Simulation summary

r²SCAN+D4 run on B2 AgMg finished: volume = 17.8 Å³ per atom [measured: volume 17.64 Å³/atom (diffraction)]
PET-OMat-S (machine-learned potential) run on TiZr2HfO8 [I-4, no. 82], uniaxially strained by +3% along [001] finished: volume = 11.5 Å³ per atom
MACE-MPA-0 (machine-learned potential) run on SnGeCO [R3m] finished: volume = 16.3 Å³ per atom
GGA-PBE run on AsTaO4 [Cmmm, no. 65] finished: volume = 12.4 Å³ per atom
r2SCAN meta-GGA run on GaBAs2 [P-4m2, no. 115] finished: volume = 18.0 Å³ per atom
GGA-PBEsol run on WTiCN [R3m, no. 160], external pressure of 12 GPa finished: volume = 9.6 Å³ per atom
GGA-PBE run on CrWN2 [P-3m1, no. 164] finished: volume = 9.3 Å³ per atom
optB88-vdW run on WTaS4 [Cm, no. 8] finished: volume = 18.8 Å³ per atom
DFT-LDA run on brucite-type H2CdO2 finished: volume = 9.0 Å³ per atom [measured: H2CdO2 (Cm): volume 9.85 Å³/atom (diffraction)]
GGA-PBE run on TiCrCN [Pmmm, no. 47], biaxial ε∥ = +1.2%, (001) plane finished: volume = 9.6 Å³ per atom
GGA-PBE run on In2ScYN4 [Cm, no. 8] finished: volume = 13.1 Å³ per atom
EAM (force field) run on NiPd [P4/nmm] finished: volume = 13.0 Å³ per atom